crystal & space group & experimental value & theory & atomic volume [Å³ per atom] \\
\hline
Cs2LiBiCl6 & Fm-3m & - & SevenNet-0+D3(BJ) (machine-learned potential) & 29.5 \\
CdO & Fm-3m & volume 12.94 Å³/atom (diffraction) & PBEsol+D3(BJ) & 12.7 \\